How well do first-principles methods describe Cs2UO2Br4 (P21/c)?

Volume
- expt.: 33.03 Å³/atom (100 K, diffraction)
- expt.: 33.64 Å³/atom (diffraction)
- calculated, DFT-r2SCAN: 34.68 Å³/atom
- calculated, r2SCAN+rVV10: 32.76 Å³/atom